Computed values

V₂TiTa₂N₅ (P3m1) / DFT (r2SCAN) / ρ(300 K) 42 μΩ-cm
AlGaAsSb (Pmm2), -1.5% biaxial strain in the (001) plane / DFT (PBEsol) (remark: without LO-TO splitting) / top zone-centre optical mode 352 cm-1
Mo₄Nb₂TaTi (R3̄m) / MS-PBEl / average DOS within approximately ±0.2 eV of the Fermi level 0.933 states/eV per atom
KNO2 (Cm) / PBEsol+D3(BJ) / V/N 18 Å3/atom [measured: volume 18.41 Å³/atom (diffraction)]
Ir₂Hf₂Ca (I4/mmm) / DFT (r2SCAN) / calculated E_gap 0.0 eV
InAgAuCu (P4₂/mmc) / DFT (PBEsol) / lowest ω_opt(Γ) (< 0 if imaginary) 47.63 cm-1 / ab-plane electron-phonon resistivity at 300 K 6.679 μΩ-cm / phonon-limited resistivity along the c axis at 300 K 9.833 μΩ-cm / total EPC strength λ 0.398 / electronic mean free path at T = 300 K 12.91 nm
A15 PdV₃ / vdW-DF-C09 / lowest ω_opt(Γ) (< 0 if imaginary) 90.37 cm-1
Pb₅SrS₆ (C2/m) / hybrid DFT (HSE06) / E_f -0.9 eV/atom
Ti₂HfN₂ (Immm), at 5 GPa / DFT (PBEsol) / lowest ω_opt(Γ) (< 0 if imaginary) 162.2 cm-1
AlScYIn (F4̄3m) / SevenNet-0 (machine-learned potential) (remark: without LO-TO splitting) / top zone-centre optical mode 171 cm-1
Al₂ScIn₃Sb₆ (Pmm2) / SevenNet-0 (machine-learned potential) (remark: without LO-TO splitting) / top zone-centre optical mode 276 cm-1
Al₃GaAs₂Sb₂ (P3m1) / HISS+SOC / calculated E_gap 0.5 eV
GaIn₄P₄As (I4̄m2), at 2 GPa / DSH / calculated minimum direct band gap 1.492 eV
MgAgBO₃ (P1̄) / DFT (LDA) / E_f -2.2 eV/atom
La₂B (R3̄m) / hybrid DFT (HSE06) / V/N 32 Å3/atom
ordered SrSe₀.₈Te₀.₂ (Immm), +1.2% uniaxial strain along [001] / DFT (PBEsol) / calculated minimum direct band gap 1.956 eV